Computed values

SrCaN4 (C2), +1% uniaxial strain along [010] by WC => N(E) within ~0.2 eV of E<sub>F</sub> 0.442 states/eV per atom, energy difference ΔE with respect to the unstrained lattice 0.248 meV/atom, applied uniaxial stress (σ > 0 for tension) 0.508 GPa
MoTaSe<sub>4</sub> (molybdenum tantalum selenide) (#187) by PBEsol+SOC => N(E) within ~0.2 eV of E<sub>F</sub> 0.395 states/eV per atom
intermetallic Sc<sub>4</sub>Al<sub>3</sub> (#191) by optB88-vdW => N(E) within ~0.2 eV of E<sub>F</sub> 1.276 states/eV per atom
Ca2IrCuN2 (Pmmm) by EV93 => N(E) within ~0.2 eV of E<sub>F</sub> 0.315 states/eV per atom
intermetallic RuIr<sub>3</sub> (#65) by DFT-PBEsol => N(E) within ~0.2 eV of E<sub>F</sub> 0.871 states/eV per atom, mean Fermi speed 6.893 10⁵ m/s, Drude ħω_p (rms average over x, y and z) 9.970 eV, ρ<sub>0λ</sub> averaged over transport directions 3.932 10⁻¹⁶ Ω m²
intermetallic VFeCoSn (#216) by DFT (LDA) => N(E) within ~0.2 eV of E<sub>F</sub> 0.673 states/eV per atom, mean Fermi speed 1.629 10⁵ m/s, spin polarisation of the electronic states near the Fermi level 76.18 %, largest atomic spin magnetic moment 0.960 Bohr magnetons
D022-Mn3Ga (I4/mmm), +2% uniaxial strain along [001], other dimensions held by DFT-r2SCAN => N(E) within ~0.2 eV of E<sub>F</sub> 0.540 states/eV per atom, mean Fermi speed 3.286 10⁵ m/s, spin polarisation of the electronic states near the Fermi level -65.75 %, largest atomic spin magnetic moment 3.855 Bohr magnetons, energy difference ΔE with respect to the unstrained lattice 2.528 meV/atom, applied uniaxial stress (σ > 0 for tension) 3.049 GPa [experimental value: unstrained Mn3Ga (I4/mmm): ordered moment = 2 μB (powder, for Mn, neutron diffraction)]
intermetallic Y<sub>2</sub>Ag<sub>3</sub> (#139), on the lattice of Sc2Ag3 by DFT-PBEsol => N(E) within ~0.2 eV of E<sub>F</sub> 0.620 states/eV per atom, Drude ħω_p (rms average over x, y and z) 4.498 eV, intraband plasma energy for polarisation parallel to the basal plane 4.721 eV, c-axis Drude plasma frequency 4.014 eV, ρ<sub>0λ</sub> averaged over transport directions 12.00 10⁻¹⁶ Ω m², basal-plane ρλ 11.39 10⁻¹⁶ Ω m²
IrRhIn2 (Fm-3m) by TPSS => N(E) within ~0.2 eV of E<sub>F</sub> 0.581 states/eV per atom, mean Fermi speed 3.916 10⁵ m/s
CuAl2-type NiTa<sub>2</sub>, -1.5% biaxial strain in the (001) plane by DFT-PBEsol => N(E) within ~0.2 eV of E<sub>F</sub> 1.016 states/eV per atom, energy difference ΔE with respect to the unstrained lattice 9.981 meV/atom, average in-plane normal stress (+ tensile, − compressive) -7.013 GPa
intermetallic Ru<sub>3</sub>NiAl<sub>4</sub> (#47) by WC => N(E) within ~0.2 eV of E<sub>F</sub> 0.537 states/eV per atom
intermetallic ZrNbSn (#139), +3% biaxial strain in the (110) plane, other dimensions held by DFT-r2SCAN => N(E) within ~0.2 eV of E<sub>F</sub> 0.556 states/eV per atom, energy difference ΔE with respect to the unstrained lattice 37.75 meV/atom, average in-plane normal stress (+ tensile, − compressive) 8.779 GPa
PtPbBiO<sub>6</sub> (platinum lead bismuth oxide) (#149), +2.4% biaxial strain in the (0001) plane by DFT-r2SCAN => N(E) within ~0.2 eV of E<sub>F</sub> 0.317 states/eV per atom, energy difference ΔE with respect to the unstrained lattice 10.93 meV/atom, average in-plane normal stress (+ tensile, − compressive) 5.228 GPa
Ti<sub>3</sub>Ta<sub>3</sub>Si<sub>4</sub> (titanium tantalum silicide) (#38) by optB86b-vdW => N(E) within ~0.2 eV of E<sub>F</sub> 0.336 states/eV per atom
intermetallic MoNi<sub>3</sub> (#47) by OFR2 => N(E) within ~0.2 eV of E<sub>F</sub> 1.037 states/eV per atom, mean Fermi speed 2.923 10⁵ m/s, energy relative to the I4/mmm phase 63.34 meV/atom
intermetallic Ti<sub>2</sub>V<sub>3</sub>Mn (#166) by DFT-PBEsol => N(E) within ~0.2 eV of E<sub>F</sub> 1.280 states/eV per atom, G<sub>VRH</sub> 50.34 GPa, aggregate Young's modulus Y (VRH) 138.2 GPa, C11 242.1 GPa, C12 134.5 GPa, C13 154.4 GPa